Calculated properties

formula & space group & case & theory & remark & result & experiment \\
\hline
CCo₂InRh & P4/mmm, No. 123 & on the lattice of MgRhCo2C & DFT-PBEsol & - & DOS near EF (about ±0.2 eV) 0.463 states/eV per atom; maximum local spin moment 0.000 Bohr magnetons & - \\
NTiW & P4/nmm, No. 129 & - & HSE03 & - & C33 551.3 GPa; C44 130.9 GPa; νH 0.286; longitudinal wave speed cL in a polycrystal 6.405 km/s; polycrystalline transverse sound velocity 3.505 km/s; Debye temperature from elastic wave velocities 511.0 K & - \\
Ba₅OP₂Se & P4/mmm, No. 123 & - & MACE-MPA-0 (machine-learned potential) & - & heat of formation -1.50 eV atom⁻¹ & - \\
Cu₂Fe₂O₅S₂Sr₃ & I4/mmm, No. 139 & +1% biaxial strain in the (001) plane & DFT-PBEsol & - & magnetic moment per atom 0.53 μB per atom & - \\
GePtSiV & P4mm, No. 99 & on the lattice of PtNiGeSi & DFT (LDA) & - & DOS near EF (about ±0.2 eV) 0.700 states/eV per atom; average band velocity magnitude at EF 2.831 10⁵ m/s & - \\
Ge₂Rb₂Se₅ & P2₁/c, No. 14 & on the lattice of K2Ge2Se5 & DFT-PBEsol & - & CBM effective mass 0.36 mₑ & - \\
C₁₀H₂₄N₂NiO₆ & C2, No. 5 & - & r²SCAN+rVV10 & doubtful: two programs disagree under rVV10 & V/N 8.5 Å3/atom & volume = 8.98 Å³/atom (293 K, diffraction) \\
GeLa₄O₁₀Zr & Amm2, No. 38 & on the lattice of La4HfZrO10 & DFT-PBEsol & - & theoretical smallest direct gap 3.090 eV & - \\
wurtzite InP & P6₃mc, No. 186 & - & DFT (LDA) & - & V/N 25.1 Å3/atom & InP (F-43m): volume = 25.27 Å³/atom (diffraction) \\
S₂Se₂SnV & Pm, No. 6 & +3% biaxial strain in the (100) plane & rev-vdW-DF2 & - & DOS near EF (about ±0.2 eV) 0.513 states/eV per atom; DOS spin polarization near EF 25.53 %; maximum local spin moment 0.684 Bohr magnetons; strain-induced change in total energy 13.35 meV atom⁻¹; half-trace of the in-plane stress tensor (compression negative) 3.168 GPa & - \\
C₄OS₅ & Pc, No. 7 & - & DFT (LDA) & - & theoretical smallest direct gap 1.608 eV & - \\
CaCoIn & Pnma, No. 62 & on the lattice of CaRhIn & DFT-r2SCAN & - & B0 57 GPa & - \\
GeO₄Ti & C2/m, No. 12 & - & DFT-r2SCAN & - & onset of the high-absorption region (α ≥ 10/μm) 3.681 eV; optical reflectivity at a wavelength of 589 nm 15.70 %; refractive index n (λ = 589 nm) 2.312; imaginary refractive index (589 nm) 0.000; refractive index n (λ = 193 nm) 2.216; imaginary refractive index (193 nm) 0.820 & - \\
As₄Ga₃In₄Sb₃ & R3m, No. 160 & +1% biaxial strain in the (0001) plane & DFT-r2SCAN & - & V/N 29.1 Å3/atom & - \\
AgF₆Pt & R3̄, No. 148 & +2% uniaxial strain along [1-100] & DFT-PBEsol & - & DOS near EF (about ±0.2 eV) 0.975 states/eV per atom; strain-induced change in total energy 0.010 meV atom⁻¹; axial stress under uniaxial loading (tensile positive) 0.371 GPa & - \\
CrF₆Hf & I4/mmm, No. 139 & at 6 GPa & DFT-PBEsol & - & a 5.537 Å; unit-cell parameter c 8.249 Å; ρ_calc 4.523 g/cm^3; mean nearest-neighbor separation 1.945 Å; shortest bond length from Cr to its first coordination sphere 1.942 Å; largest Cr–ligand distance in the first coordination shell 1.942 Å & - \\
Fe3Co3Ni4 & P3m1 & - & DFT-r2SCAN & - & heat of formation 0.02 eV atom⁻¹ & - \\
FeGe₄La₂Rh & Amm2, No. 38 & - & LAK & doubtful: it includes the strain energy of another functional's geometry & heat of formation -0.55 eV atom⁻¹ & - \\
Ni2In-type Mn2Sn & P63/mmc & no spin & DFT-PBEsol & - & DOS near EF (about ±0.4 eV) 2.223 states/eV per atom; ΔE vs. FM start 443.2 meV per Mn atom & - \\
O₃S & P4̄2₁c, No. 114 & - & HSE06+D3(BJ) & - & theoretical band gap Eg 7.59 eV & - \\
CoFe₂ & P3̄m1, No. 164 & +2.4% biaxial strain in the (0001) plane, other dimensions held & DFT-PBEsol & - & magnetic moment per atom 2.31 μB per atom & - \\
InMg₅Ni & P4/mmm, No. 123 & +1.5% biaxial strain in the (001) plane & DFT-HSE06 & - & theoretical band gap Eg 0.00 eV & - \\
PdTe₅ & Cmmm, No. 65 & - & DFT-PBEsol & - & V/N 28.5 Å3/atom & - \\
MgTiAg4 & Cmmm & -1.5% uniaxial strain along [100] & MACE-MPA-0 (machine-learned potential) & - & V/N 17.7 Å3/atom & - \\